CaMgSi (Pnma) | r²SCAN+D4 | longitudinal wave velocity vl: 7.11 km s⁻¹ | transverse sound speed cT: 4.46 km s⁻¹ | Debye temperature: 515 K
monoclinic potassium lutetium tungstate | LDA | longitudinal wave velocity vl: 4.64 km s⁻¹ | transverse sound speed cT: 2.32 km s⁻¹ | Debye temperature: 326 K; vs measured: Debye temperature 303 K (calorimetric, T^3 term of the low-temperature heat capacity)
zinc blende aluminum arsenide | optB86b-vdW | longitudinal wave velocity vl: 5.83 km s⁻¹ | transverse sound speed cT: 3.34 km s⁻¹ | Debye temperature: 384 K; vs measured: longitudinal speed of sound 5.7 km/s (approximate, derived from GaAs/AlAs superlattice line frequencies with elastic model, along growth axis, Raman folded acoustic phonons), Debye temperature 416 K (single crystal)
MgO (Fm-3m) | revPBE | longitudinal wave velocity vl: 9.22 km s⁻¹ | transverse sound speed cT: 5.72 km s⁻¹ | Debye temperature: 870 K; vs measured: longitudinal speed of sound 9.67 km/s (rock salt, 300 K, Hill average of single-crystal constants, ultrasonic pulse), transverse speed of sound 6.05 km/s (periclase, 298 K, isotropic aggregate (VRH)), Debye temperature 945 K (300 K, from elastic constants)
YbB6 (ytterbium hexaboride) (Pm-3m, no. 221) | r2SCAN | longitudinal wave velocity vl: 7.02 km s⁻¹ | transverse sound speed cT: 3.97 km s⁻¹ | Debye temperature: 561 K; vs measured: Debye temperature 274 K
Cs2CuCl4 (cesium tetrachlorocuprate) (Pnma, no. 62) | r²SCAN+rVV10 | longitudinal wave velocity vl: 2.66 km s⁻¹ | transverse sound speed cT: 1.33 km s⁻¹ | Debye temperature: 138 K
FeO (iron(II) oxide) (Fm-3m, no. 225) | r²SCAN+U | longitudinal wave velocity vl: 6.39 km s⁻¹ | transverse sound speed cT: 3.13 km s⁻¹ | Debye temperature: 469 K; vs measured: longitudinal speed of sound 6.35 km/s (rock salt, polycrystal), transverse speed of sound 3.06 km/s (rock salt, polycrystal), Debye temperature 493 K (298 K, from elastic constants)
ZrSiS (zirconium silicon sulfide) (P4/nmm, no. 129) | RPBE | longitudinal wave velocity vl: 6.86 km s⁻¹ | transverse sound speed cT: 4.13 km s⁻¹ | Debye temperature: 520 K
PdPb2 (I4/mcm) | r²SCAN+D3 | longitudinal wave velocity vl: 2.95 km s⁻¹ | transverse sound speed cT: 1.32 km s⁻¹ | Debye temperature: 155 K; vs measured: Debye temperature 152 K (calorimetric, low-temperature specific heat)
perovskite samarium chromite | RPBE | longitudinal wave velocity vl: 6.32 km s⁻¹ | transverse sound speed cT: 3.48 km s⁻¹ | Debye temperature: 506 K
rock-salt NbC (Fm-3m) | LAK | longitudinal wave velocity vl: 8.76 km s⁻¹ | transverse sound speed cT: 5.27 km s⁻¹ | Debye temperature: 767 K; vs measured: Debye temperature 742 K (from elastic constants, per gram-atom of alloy)
CeB6 (Pm-3m) | PBE | longitudinal wave velocity vl: 8.19 km s⁻¹ | transverse sound speed cT: 4.94 km s⁻¹ | Debye temperature: 727 K; vs measured: Debye temperature 390 K
B6P (boron subphosphide) (R-3m, no. 166) | PBE | longitudinal wave velocity vl: 13.2 km s⁻¹ | transverse sound speed cT: 8.57 km s⁻¹ | Debye temperature: 1357 K; vs measured: Debye temperature 1160 K (boron carbide type, from elastic constants, sound velocities)
rock salt europium sulfide | r2SCAN | longitudinal wave velocity vl: 4.26 km s⁻¹ | transverse sound speed cT: 2.61 km s⁻¹ | Debye temperature: 287 K; vs measured: Debye temperature 280 K (cubic)
intermetallic LaTi2Al20 (Fd-3m, no. 227) | vdW-DF-cx | longitudinal wave velocity vl: 7.28 km s⁻¹ | transverse sound speed cT: 4.42 km s⁻¹ | Debye temperature: 563 K
cadmium chromium selenide spinel | r2SCAN | longitudinal wave velocity vl: 4.44 km s⁻¹ | transverse sound speed cT: 2.24 km s⁻¹ | Debye temperature: 262 K; vs measured: Debye temperature 360 K (spinel, 90 K)
kagome Fe3Sn2 (R-3m, no. 166) | rev-vdW-DF2 | longitudinal wave velocity vl: 4.75 km s⁻¹ | transverse sound speed cT: 2.66 km s⁻¹ | Debye temperature: 350 K
LaTe3 (lanthanum tritelluride) (Cmcm, no. 63) | r2SCAN | longitudinal wave velocity vl: 2.95 km s⁻¹ | transverse sound speed cT: 1.67 km s⁻¹ | Debye temperature: 155 K; vs measured: Debye temperature 180 K (from the low-temperature heat capacity, on a single crystal)
Heusler LiPd2Ge (Fm-3m, no. 225) | r²SCAN+rVV10 | longitudinal wave velocity vl: 4.58 km s⁻¹ | transverse sound speed cT: 1.97 km s⁻¹ | Debye temperature: 262 K; vs measured: Debye temperature 244 K (from the heat capacity's T³ term, on a polycrystal)
phenakite-type lithium molybdate | PBE+D3 | longitudinal wave velocity vl: 4.78 km s⁻¹ | transverse sound speed cT: 2.37 km s⁻¹ | Debye temperature: 330 K
CsCl-type TmCd (Pm-3m) | MS2 | longitudinal wave velocity vl: 3.38 km s⁻¹ | transverse sound speed cT: 1.80 km s⁻¹ | Debye temperature: 201 K
LuFe2O4 (R-3m) | r²SCAN+D4 | longitudinal wave velocity vl: 6.02 km s⁻¹ | transverse sound speed cT: 2.97 km s⁻¹ | Debye temperature: 434 K
alunite (KAl3(SO4)2(OH)6) | r2SCAN | longitudinal wave velocity vl: 6.88 km s⁻¹ | transverse sound speed cT: 4.30 km s⁻¹ | Debye temperature: 654 K
Nb2CAs MAX phase | revPBE+D3 | longitudinal wave velocity vl: 7.06 km s⁻¹ | transverse sound speed cT: 4.05 km s⁻¹ | Debye temperature: 554 K; vs measured: Debye temperature 520 K (211 MAX phase, calorimetric)
YNiC2 (yttrium nickel carbide) (Amm2, no. 38) | r²SCAN+D3 | longitudinal wave velocity vl: 7.27 km s⁻¹ | transverse sound speed cT: 4.26 km s⁻¹ | Debye temperature: 609 K; vs measured: YNiC2 (Cm): Debye temperature 582 K (calorimetric, relaxation calorimetry)
spinel LiTi2O4 (Fd-3m, no. 227) | r2SCAN | longitudinal wave velocity vl: 7.97 km s⁻¹ | transverse sound speed cT: 4.44 km s⁻¹ | Debye temperature: 669 K; vs measured: Debye temperature 700 K (normal spinel, ceramic, 0 K, calorimetric, heat-pulse calorimetry)
rock salt silver chloride (Fm-3m, no. 225) | revTPSS | longitudinal wave velocity vl: 3.18 km s⁻¹ | transverse sound speed cT: 1.00 km s⁻¹ | Debye temperature: 111 K; vs measured: longitudinal speed of sound 3.132 km/s (rock salt, 293 K, Hill average of single-crystal constants, ultrasonic pulse), transverse speed of sound 1.206 km/s (rock salt, 300 K, Hill average of single-crystal constants, ultrasonic pulse), Debye temperature 183 K (298 K, calorimetric, room temperature fit)
wurtzite BeO (P63mc) | BEEF-vdW | longitudinal wave velocity vl: 12.0 km s⁻¹ | transverse sound speed cT: 7.37 km s⁻¹ | Debye temperature: 1257 K; vs measured: longitudinal speed of sound 12.4 km/s, transverse speed of sound 7.345 km/s (bromellite, polycrystal, 298 K, ultrasonic interferometry), Debye temperature 1173 K (approximate)
YAB (YAB) (R32, no. 155) | LAK | longitudinal wave velocity vl: 9.45 km s⁻¹ | transverse sound speed cT: 5.04 km s⁻¹ | Debye temperature: 793 K; vs measured: Debye temperature 820 K (calorimetric, approximate, from specific heat at 1.5-25 K)
EuO (Fm-3m) | RPBE | longitudinal wave velocity vl: 4.43 km s⁻¹ | transverse sound speed cT: 2.63 km s⁻¹ | Debye temperature: 337 K; vs measured: Debye temperature 353 K
PbTaSe2 (lead tantalum selenide) (P-6m2, no. 187) | revPBE+D3 | longitudinal wave velocity vl: 3.20 km s⁻¹ | transverse sound speed cT: 1.47 km s⁻¹ | Debye temperature: 127 K; vs measured: Debye temperature 161 K (from the low-temperature heat capacity, on a single crystal)
Ba2 Cl2 Cu3 O4 (I4/mmm, no. 139) | RPBE | longitudinal wave velocity vl: 4.06 km s⁻¹ | transverse sound speed cT: 2.16 km s⁻¹ | Debye temperature: 244 K